1. PdNi5 (R32), spins ferromagnetic: GGA-PBE total magnetic moment per atom 0.60 μB per atom
2. HfZr2SiO8 (I-4): PBE0@PBE computed lowest direct bandgap 7.080 eV
3. sodium manganese nickel oxide Na₂MnNiO₄ (I-4m2, No. 119), (100)-plane biaxial strain: -1.6%: GGA-PBEsol volume 9.6 Å3/atom
4. zircon lutetium orthovanadate: GGA-PBEsol volume 12.7 Å3/atom; vs experiment: volume 12.80 Å³/atom (298 K, diffraction)
5. PtGe (platinum monogermanide) (P-3m1, No. 164): r²SCAN calculated density 10.98 g cm⁻³, avg. NN distance rNN 2.404 Å, a-axis lattice constant 3.486 Å, unit-cell parameter c 15.39 Å, mean distance between the platinum site and the 4 closest atoms 2.445 Å
6. Ge₃C₂S₂ (P3, No. 143), (0001)-plane biaxial strain: +2%: r²SCAN a-axis lattice constant 9.949 Å, unit-cell parameter c 3.307 Å, calculated density 3.585 g cm⁻³, avg. NN distance rNN 1.976 Å, minimum first-shell coordination distance d_min of S 2.210 Å, largest S–ligand distance in the first coordination shell 2.352 Å
7. α-PbO2-type germanium dioxide (Pbcn, No. 60): HSE06@PBE computed VBM–CBM gap 3.12 eV; vs experiment: GeO2 (rutile, P42/mnm): band gap 4.68 eV (10 K, optical absorption)
8. CoPdGe2 (P21), on the lattice of RuPdGe2: GGA-PBEsol density of states within about 0.2 eV of the Fermi energy 0.517 states/eV per atom